[r²SCAN] Ti2AlN MAX phase: phonon resistivity ρph perpendicular to c at room temperature = 16.13 micro-ohm cm, c-axis ρe-ph at room temperature = 24.26 micro-ohm cm, electron-phonon coupling constant λ = 0.282, electron mean free path λ (300 K) = 8.206 nm [observed: resistivity = 39 μΩ cm (295 K), resistivity = 34.3 μΩ cm (300 K, residual resistivity ratio 2.8)]
[PBEsol] hexagonal close-packed zinc metal, ε_biax = +2.4% in the (0001) plane, all other strains zero: phonon resistivity ρph perpendicular to c at room temperature = 8.359 micro-ohm cm, c-axis ρe-ph at room temperature = 6.627 micro-ohm cm, electron-phonon coupling constant λ = 0.541, electron mean free path λ (300 K) = 12.46 nm [observed: unstrained Zn (P63/mmc): resistivity = 6.1 μΩ cm (single crystal, along c), electron–phonon coupling constant = 0.38 (by McMillan's formula, from Tc and Debye temperature, mu* = 0.1); unstrained Zn (hexagonal, P63/mmc): resistivity = 5.9 μΩ cm (single crystal, in the basal plane, 298 K)]
[PBEsol] hcp calcium metal, initial structure: hcp (remark: doubtful): phonon resistivity ρph perpendicular to c at room temperature = 9.569 micro-ohm cm, electron-phonon coupling constant λ = 0.077 [observed: Ca (Fm-3m): resistivity = 3.42 μΩ cm (298 K)]
[PBEsol] hcp zirconium, under biaxial strain of -1% in the (0001) plane: phonon resistivity ρph perpendicular to c at room temperature = 57.59 micro-ohm cm, c-axis ρe-ph at room temperature = 43.94 micro-ohm cm, electron mean free path λ (300 K) = 2.883 nm [observed: unstrained Zr (α, P63/mmc): resistivity = 41 μΩ cm (293 K); unstrained Zr (α, hcp, P63/mmc): resistivity = 41 μΩ cm (298 K)]
[PBEsol] YAuSn (P63mc) (remark: doubtful): phonon resistivity ρph perpendicular to c at room temperature = 34.32 micro-ohm cm, c-axis ρe-ph at room temperature = 95.61 micro-ohm cm, electron-phonon coupling constant λ = 0.112, electron mean free path λ (300 K) = 28.11 nm
[PBEsol] LaRh2Si2 (I4/mmm): phonon resistivity ρph perpendicular to c at room temperature = 37.27 micro-ohm cm, c-axis ρe-ph at room temperature = 18.41 micro-ohm cm, electron-phonon coupling constant λ = 0.535, electron mean free path λ (300 K) = 6.601 nm
[r²SCAN] silver subfluoride (Ag2F) (P-3m1): phonon resistivity ρph perpendicular to c at room temperature = 10.82 micro-ohm cm, c-axis ρe-ph at room temperature = 78.33 micro-ohm cm, electron-phonon coupling constant λ = 0.290, electron mean free path λ (300 K) = 15.97 nm [observed: resistivity = 90.9 μΩ cm (in the basal plane, 295 K, conductivity, along metallic layers)]
[PBEsol] TiWN2 (P-6m2) (remark: doubtful): phonon resistivity ρph perpendicular to c at room temperature = 22.92 micro-ohm cm, c-axis ρe-ph at room temperature = 70.75 micro-ohm cm, electron-phonon coupling constant λ = 0.119, electron mean free path λ (300 K) = 13.72 nm
[PBEsol] breithauptite (nickel monoantimonide) (P6_3/mmc): phonon resistivity ρph perpendicular to c at room temperature = 8.156 micro-ohm cm, c-axis ρe-ph at room temperature = 10.49 micro-ohm cm, electron-phonon coupling constant λ = 0.292, electron mean free path λ (300 K) = 11.95 nm
[PBEsol] YRu2Si2 (I4/mmm), in the unit cell of LaRu2Si2: phonon resistivity ρph perpendicular to c at room temperature = 22.82 micro-ohm cm, c-axis ρe-ph at room temperature = 13.50 micro-ohm cm, electron-phonon coupling constant λ = 0.308, electron mean free path λ (300 K) = 7.815 nm
[PBEsol] yttrium hypocarbide (R-3m), ε_biax = +4.5% in the (0001) plane, all other strains zero: phonon resistivity ρph perpendicular to c at room temperature = 58.69 micro-ohm cm, c-axis ρe-ph at room temperature = 211.3 micro-ohm cm, electron-phonon coupling constant λ = 0.310, electron mean free path λ (300 K) = 2.898 nm [observed: unstrained Y2C (R-3m): resistivity = 217 μΩ cm (polycrystal, 300 K)]
[PBEsol] molybdenum, +1% uniaxial strain parallel to [111]: phonon resistivity ρph perpendicular to c at room temperature = 5.360 micro-ohm cm, c-axis ρe-ph at room temperature = 5.380 micro-ohm cm, electron-phonon coupling constant λ = 0.431, electron mean free path λ (300 K) = 12.58 nm [observed: unstrained Mo (Im-3m): resistivity = 5.17 μΩ cm (273 K); unstrained Mo (bcc, Im-3m): electron–phonon coupling constant = 0.41]